First-principles data

## Zn2SeS in P3m1
r2SCAN results
volume: 21.1 Å³/atom

## LiFe2ZnAs2 in Pmma
PET-OMat-S (machine-learned potential) results
volume: 14.4 Å³/atom

## InGaS3 in R3c
PET-OMAD-S (machine-learned potential) results
volume: 19.9 Å³/atom

## SnGe2SeTe2 in P3m1
LDA results
volume: 25.9 Å³/atom

## NaLaHfZrO6 in Cm
PBEsol results
volume: 13.2 Å³/atom

## IrSbS in Pmn21
PBE results
volume: 19.9 Å³/atom
experiment: IrSbS (Pca21): volume 18.23 Å³/atom (diffraction)

## AlIn3N4 in P-43m
PBEsol results
volume: 14.1 Å³/atom

## Ti3CuAl2 in P2/m
EAM (force field) results
volume: 16.4 Å³/atom

## Sr3MgIrO6 in R-3c
LDA results
volume: 12.8 Å³/atom

## MoSi3C4 in P3m1
PET-OMat-S (machine-learned potential) results
volume: 11.1 Å³/atom

## TiTaAl4 in Amm2
MACE-MPA-0 (machine-learned potential) results
volume: 15.8 Å³/atom

## TiNbN2 in I41/amd
PBEsol results
volume: 9.9 Å³/atom

## InGaSeTe in R3m
MACE-MPA-0+D3(BJ) (machine-learned potential) results
volume: 28.9 Å³/atom

## In4SbP3 in P-43m
PET-OMat-S (machine-learned potential) results
volume: 28.8 Å³/atom

## rutile TiO2 in P42/mnm
r²SCAN+D3(BJ)-ATM results
volume: 10.3 Å³/atom
experiment: volume 10.40 Å³/atom (diffraction)

## TiNbO4 in P-421m
PBE results
volume: 11.4 Å³/atom